Simulation summary

zircon-type HfO4Si
functional: r2SCAN0
formation enthalpy: -3.5 eV atom⁻¹
experiment: formation enthalpy -2050 kJ/mol (powder, 298 K, drop solution calorimetry)

Ir2LaTi2 (space group No. 139)
functional: r2SCAN
cell volume per atom: 20 Å3/atom

stannite CdCu2Se4Sn (space group No. 121)
functional: r2SCAN
crystallographic density Dx: 5.71 g/cm^3
E_compound − E_competing phases: 7 meV per atom
crystal binding energy relative to isolated atoms: 3.23 eV atom⁻¹
experiment: density 5.78 g/cm³ (tetragonal, calculated from lattice parameters, X-ray)

MnPt2Sc (space group No. 123)
functional: r2SCAN
formation enthalpy: -1.0 eV atom⁻¹

Pd3B (space group Pnma)
functional: r2SCAN
crystallographic density Dx: 10.78 g/cm^3
E_compound − E_competing phases: -8 meV per atom
crystal binding energy relative to isolated atoms: 4.89 eV atom⁻¹
density of states at the Fermi level: 0.36 per eV per atom
experiment: density 10.925 g/cm³ (X-ray)

MnNiSi2 (space group P21)
functional: r2SCAN
largest local moment: 1.70 μ_B
spontaneous magnetization: 0.00 T
abs(P(EF)): 0.00 %
ferromagnetic stabilization energy relative to the lowest competing magnetic order: -29.1 meV per magnetic atom

CdGe2O5 (space group P-1)
functional: r2SCAN+rVV10
formation enthalpy: -1.8 eV atom⁻¹

NdMgAsO (space group P4/nmm)
functional: HSE06
remark: 4f levels left out
theoretical smallest direct gap: 1.89 eV

Al3Ni4Zn (space group No. 47)
functional: r2SCAN
crystallographic density Dx: 6.76 g/cm^3
E_compound − E_competing phases: 4 meV per atom
crystal binding energy relative to isolated atoms: 4.43 eV atom⁻¹
density of states at the Fermi level: 0.44 per eV per atom

B4Fe2Mn (space group No. 71), no spin
functional: r2SCAN+rVV10
B0: 322 GPa

AlSbO4 (space group I-4)
functional: AFQMC on cohesion (with the RPA's size correction)
cohesive energy from auxiliary-field quantum Monte Carlo: 4.95 eV atom⁻¹
correlation share of E_coh: 40.5 %

(111) ferroelectric AsCsH2O4 surface
functional: r2SCAN+rVV10
surface energy σ: 0.3 J m⁻²

V3AlC2 (space group P63/mmc)
functional: PBEsol+DMFT at 600 K with a fixed double counting, paramagnetic
PM-state E_gap (DMFT): 0.0 eV
DMFT mass enhancement: 1.22
Sommerfeld coefficient γ per formula unit from DMFT: 8.0 mJ/(mol K²)
largest unscreened (instantaneous) local moment along one axis within DMFT: 1.78 μ_B
largest long-lived local moment along one axis in paramagnetic DMFT: 0.15 μ_B

(311) spinel Co2MgO4 surface, no spin
functional: r2SCAN
surface energy σ: 2.2 J m⁻²

InTi2V (space group No. 225)
functional: r2SCAN
crystallographic density Dx: 6.20 g/cm^3
E_compound − E_competing phases: 70 meV per atom
crystal binding energy relative to isolated atoms: 4.23 eV atom⁻¹
density of states at the Fermi level: 0.55 per eV per atom

La2Co2O3S2 (space group I4/mmm), (101) surface
functional: r2SCAN
surface energy σ: 0.9 J m⁻²